Simulation summary

## P-AuBr, -3% uniaxial deformation along [100]
PBE+D3(BJ) results
lowest optical-branch frequency at the BZ center (negative for an imaginary mode): 20.72 cm-1

## tetragonal InAu<sub>2</sub>N in No. 123
SevenNet-l3i5 (machine-learned potential) results
remark: doubtful: it relaxed to a cell whose proportions differ from the given one's by over 8%
lowest optical-branch frequency at the BZ center (negative for an imaginary mode): -37.71 cm-1

## rhombohedral ZnCl<sub>2</sub> in No. 166
rVV10 results
lowest optical-branch frequency at the BZ center (negative for an imaginary mode): 113.9 cm-1

## Lu2CoIn3 in P63/mmc
MACE-MPA-0 (machine-learned potential) results
lowest optical-branch frequency at the BZ center (negative for an imaginary mode): -40.91 cm-1

## trigonal Y<sub>2</sub>O<sub>3</sub> in No. 164, with the lattice vectors of La<sub>2</sub>O<sub>3</sub>
CHGNet 0.3.0 (machine-learned potential) results
lowest optical-branch frequency at the BZ center (negative for an imaginary mode): -138.8 cm-1

## cubic Au<sub>2</sub>NiAg in No. 216, with the lattice vectors of Cu<sub>2</sub>NiAg
DFT-PBE results
lowest optical-branch frequency at the BZ center (negative for an imaginary mode): 185.4 cm-1

## W3MoO12 in P4, -3% biaxial strain in the (100) plane
PET-OMat-S (machine-learned potential) results
lowest optical-branch frequency at the BZ center (negative for an imaginary mode): -160.7 cm-1

## trigonal Al<sub>3</sub>P<sub>2</sub>As in No. 156
MACE-MPA-0 (machine-learned potential) results
lowest optical-branch frequency at the BZ center (negative for an imaginary mode): 83.54 cm-1

## 2H-CuGaO<sub>2</sub>
PET-OMAD-S+D3(BJ) (machine-learned potential) results
lowest optical-branch frequency at the BZ center (negative for an imaginary mode): 44.69 cm-1

## tetragonal PNbS<sub>4</sub> in No. 82
MACE-MPA-0 (machine-learned potential) results
lowest optical-branch frequency at the BZ center (negative for an imaginary mode): 52.20 cm-1

## trigonal Na<sub>3</sub>Cl<sub>2</sub>I in No. 164, ε<sub>biax</sub> = +2.4% in the (0001) plane, all other strains zero
PET-MAD-S 1.6 (machine-learned potential) results
lowest optical-branch frequency at the BZ center (negative for an imaginary mode): 61.37 cm-1

## wurtzite MgO in No. 186, +1.6% uniaxial deformation along [11-20]
DFT-PBEsol results
lowest optical-branch frequency at the BZ center (negative for an imaginary mode): 207.6 cm-1
orientationally averaged electronic relative permittivity ε<sub>r</sub>,∞: 3.018
experimental value: unstrained MgO (cubic, Fm-3m): electronic permittivity 2.964

## zinc-blende AlAs in No. 216, +1.5% biaxial strain parallel to (001)
DFT-PBE results
lowest optical-branch frequency at the BZ center (negative for an imaginary mode): 338.2 cm-1
orientationally averaged electronic relative permittivity ε<sub>r</sub>,∞: 9.707
experimental value: unstrained AlAs (F-43m): electronic permittivity 8.16

## hexagonal Ge<sub>3</sub>Si<sub>3</sub>N<sub>8</sub> in No. 174, +2% biaxial strain parallel to (0001)
DFT-PBE results
lowest optical-branch frequency at the BZ center (negative for an imaginary mode): 138.1 cm-1

## tetragonal Sr<sub>2</sub>TiNbO<sub>6</sub> in No. 123, -1.5% biaxial strain parallel to (001)
DFT-PBEsol results
lowest optical-branch frequency at the BZ center (negative for an imaginary mode): -119.2 cm-1

## tetragonal HfSi<sub>4</sub>C<sub>5</sub> in No. 119
DFT-PBE results
lowest optical-branch frequency at the BZ center (negative for an imaginary mode): 102.8 cm-1